ordered Ga0.5In0.5S (R-3m) | PBEsol | volume per atom 20.2 Å^3/atom
Ir-Al compound Ir3Al (I4/mcm), +1% biaxial strain in the (001) plane | r2SCAN | volume per atom 14.2 Å^3/atom
CdGeO3 (R-3c) | r2SCAN | volume per atom 10.4 Å^3/atom; vs measured: CdGeO3 (C2/c): volume 13.41 Å³/atom (diffraction)
Ta-Cr-Ru compound Ta2CrRu (Fm-3m) | PBEsol | volume per atom 14.9 Å^3/atom
strontium bismuth sulfide Sr2Bi2S7 (Imma) | SevenNet-0 (machine-learned potential) | volume per atom 26.6 Å^3/atom
lanthanum rhodium iron arsenide La2Rh4FeAs3 (P-4m2) | HSE06 | volume per atom 18.0 Å^3/atom
C4H4Cl2 (P-1) | r²SCAN+D3(BJ) | volume per atom 13.1 Å^3/atom
Pd-Au-Ag-Sn compound PdAuAgSn2 (P3m1) | HSE06 | volume per atom 20.7 Å^3/atom
Ag3AsO4 (R3c), -1% uniaxial strain along [11-20] | PBEsol | volume per atom 14.2 Å^3/atom; vs measured: unstrained Ag3AsO4 (P-43n): volume 14.31 Å³/atom (diffraction)
Sc-Ta-Pt-Ga compound ScTaPt4Ga2 (P-6m2), at 3 GPa | PET-OMat-S (machine-learned potential) | volume per atom 16.8 Å^3/atom
Ca-Co-Zn compound Ca2CoZn2 (Immm) | PBEsol | volume per atom 20.5 Å^3/atom
Bi4Se3Te3 (R3m), +2.4% uniaxial strain along [11-20] | PET-OMat-S+D3(BJ) (machine-learned potential) | volume per atom 31.0 Å^3/atom
NaHTe (P21/m) | LDA | volume per atom 21.7 Å^3/atom
V-Cu-Ag compound V6Cu3Ag (Amm2), +2% biaxial strain in the (100) plane | PBEsol | volume per atom 13.3 Å^3/atom
lithium sulfide LiS (P63/mmc), +3% biaxial strain in the (0001) plane | PBEsol | volume per atom 16.7 Å^3/atom
Cu6Sn (R-3m) | GFN1-xTB (tight binding) | volume per atom 14.1 Å^3/atom
Sr-Cu-Ga compound SrCuGa (P63/mmc) | PBEsol | volume per atom 22.9 Å^3/atom
ordered In0.125Al0.875As0.875P0.125 (Cm), at 2 GPa | r2SCAN | volume per atom 22.6 Å^3/atom
calcium lead bismuth oxide Ca2PbBiO6 (R3), -0.5% biaxial strain in the (10-10) plane | r2SCAN | volume per atom 14.6 Å^3/atom
Lu-Zn-Ni compound Lu2ZnNi2 (Immm) | r2SCAN | volume per atom 17.1 Å^3/atom
Sr3Mg2Ag2P4 (P-3m1) | PBEsol | volume per atom 22.7 Å^3/atom
gamma-TaNO | HSE06 | volume per atom 13.4 Å^3/atom; vs measured: volume 13.51 Å³/atom (diffraction)
hafnium ruthenium silicide HfRu5Si4 (P4/mmm) | PBEsol | volume per atom 13.1 Å^3/atom
SnCl2F (I4/mmm), at 6 GPa | HSE06 | volume per atom 26.5 Å^3/atom
ordered In0.75Al0.25P0.5Sb0.5 (Amm2), +1% uniaxial strain along [100] | r2SCAN | volume per atom 28.9 Å^3/atom
Ti-Cd compound Ti2Cd (P63/mmc) | HSE03 | volume per atom 18.5 Å^3/atom; vs measured: Ti2Cd (I4/mmm): volume 18.36 Å³/atom (diffraction)
Ti4C3Sn (R-3m) | r2SCAN | volume per atom 12.6 Å^3/atom
ordered Ta0.5Nb0.5B2 (Pmmm) | PBEsol | volume per atom 9.1 Å^3/atom
C6H2F4 (P21/c) | rVV10 | volume per atom 10.9 Å^3/atom; vs measured: volume 11.81 Å³/atom (173 K, diffraction)
Ru7Al (Fm-3m) | r2SCAN | volume per atom 13.6 Å^3/atom
Ba2OHI (P1) | r2SCAN | volume per atom 29.5 Å^3/atom
ordered Sn0.25Ge0.375Si0.375 (Amm2) | AM05 | volume per atom 24.8 Å^3/atom